DFT results

In the lab, Cu (Fm-3m) shows a bulk modulus of 142 GPa (isothermal). Cu in Fm-3m was studied in GGA-PBEsol, where its compression modulus equals 165 GPa.
Al₃NiCoIrZr₃ in P6̄2c, hexagonal was studied in SevenNet-0 (machine-learned potential), where its compression modulus equals 139 GPa.
Within r²SCAN, Pt2Cu2Mn in R-3m (remark: not the ground state) is found to have a compression modulus of 183 GPa.
AlSI in P2₁/m, monoclinic was studied in rev-vdW-DF2, where its compression modulus equals 15 GPa.
Measurements on AuI (P42/ncm) find a bulk modulus of 18.1 GPa (295 K, synchrotron powder XRD in a diamond-anvil cell to 3.3 GPa). gold iodide (AuI) in Cmcm, orthorhombic was studied in PBEsol+D3(BJ) (remark: doubtful: it relaxed to a cell whose proportions differ from the given one's by over 8%), where its compression modulus equals 25 GPa.
Within SevenNet-l3i5 (machine-learned potential), Ru2Rh3Ag3 in Pmm2 is found to have a compression modulus of 161 GPa.
Within GGA-PBEsol, intermetallic VCu₆In in P4/mmm, tetragonal (remark: not the ground state) is found to have a compression modulus of 145 GPa.
Within GGA-PBEsol, aluminum selenide (Al₂Se₃) in I4₁md, tetragonal is found to have a compression modulus of 26 GPa.
intermetallic Sc₆Zn₅Al in Cmmm, orthorhombic was studied in PET-MAD-S 1.6 (machine-learned potential), where its compression modulus equals 72 GPa.
Au6NiBi in P4/mmm was studied in HSE, where its compression modulus equals 122 GPa.
ordered In₀.₇₅Ga₀.₂₅P in I4̄2m, tetragonal was studied in BEEF-vdW, where its compression modulus equals 61 GPa.
intermetallic YMnRh₂ in P4/mmm, tetragonal was studied in PET-OMat-S (machine-learned potential), where its compression modulus equals 120 GPa.
intermetallic Pd₇Al₃ in C2/m, monoclinic was studied in GGA-PBEsol, where its compression modulus equals 183 GPa.
Within GGA-PBEsol, magnesium cobalt boride (MgCo₂B₂) in I4/mmm, tetragonal is found to have a compression modulus of 198 GPa.
Within r²SCAN, CoAg₂Sr₂O₂Se₂ in I4/mmm, tetragonal is found to have a compression modulus of 74 GPa.
intermetallic AgPd₂Zn in Fm3̄m, cubic (starting from the Fm-3m structure) was studied in PET-MAD-S 1.6 (machine-learned potential), where its compression modulus equals 130 GPa.
sodium scandium telluride (NaScTe₂) in R3̄m, rhombohedral was studied in r²SCAN, where its compression modulus equals 35 GPa.
lanthanum gold zinc silicide (LaAuZn₂Si) in Imm2, orthorhombic was studied in PET-MAD-S 1.6 (machine-learned potential), where its compression modulus equals 89 GPa.
intermetallic PtPdAgGa in P4mm, tetragonal was studied in HSE, where its compression modulus equals 149 GPa.
Within GGA-PBEsol, CoNi5Si3 in I-4m2 (on the lattice of CoPt5Si3) is found to have a compression modulus of 66 GPa.
Within PET-OMat-S (machine-learned potential), Zr4HfVN6 in C2/m is found to have a compression modulus of 145 GPa.
When AgReO4 (I41/a) is measured, the bulk modulus is 31 GPa. Within MACE-MPA-0+D3(BJ) (machine-learned potential), AgReO4 in I41cd is found to have a compression modulus of 32 GPa.
iridium cadmium silicide (Ir₄Cd₃Si) in I4/mmm, tetragonal was studied in r²SCAN, where its compression modulus equals 199 GPa.
Within HSE, intermetallic LaIr₂Zn₂ in I4/mmm, tetragonal is found to have a compression modulus of 117 GPa.
Within PET-OMat-S (machine-learned potential), manganese gallium silicide (Mn₂Ga₂Si) in P3̄m1, trigonal is found to have a compression modulus of 106 GPa.
Ca3HgO in Pm-3m (on the lattice of Ca3ZnO) was studied in HSE, where its compression modulus equals 53 GPa.
Within PET-MAD-S 1.6 (machine-learned potential), lanthanum zinc cadmium silicide (La₆Zn₄CdSi) in Cmmm, orthorhombic is found to have a compression modulus of 49 GPa.
Measurements on unstrained CdS (P63mc) find a bulk modulus of 60.7 GPa. Within PET-OMat-S (machine-learned potential), cadmium sulfide (CdS) in I4̄m2, tetragonal (fixed MnS cell) (remark: doubtful) is found to have a compression modulus of 100 GPa.
strontium magnesium telluride (SrMg₂Te₃) in P3̄m1, trigonal was studied in PET-OMat-S (machine-learned potential), where its compression modulus equals 41 GPa.
LiPbBr3 in Pm-3m was studied in PET-MAD-S 1.6 (machine-learned potential), where its compression modulus equals 20 GPa.
Within GGA-PBEsol, intermetallic Fe₃PtNi₄ in C2/m, monoclinic is found to have a compression modulus of 220 GPa.
Within MACE-MPA-0 (machine-learned potential), calcium lanthanum cobalt oxide (CaLa₂CoO₆) in R3̄, rhombohedral is found to have a compression modulus of 111 GPa.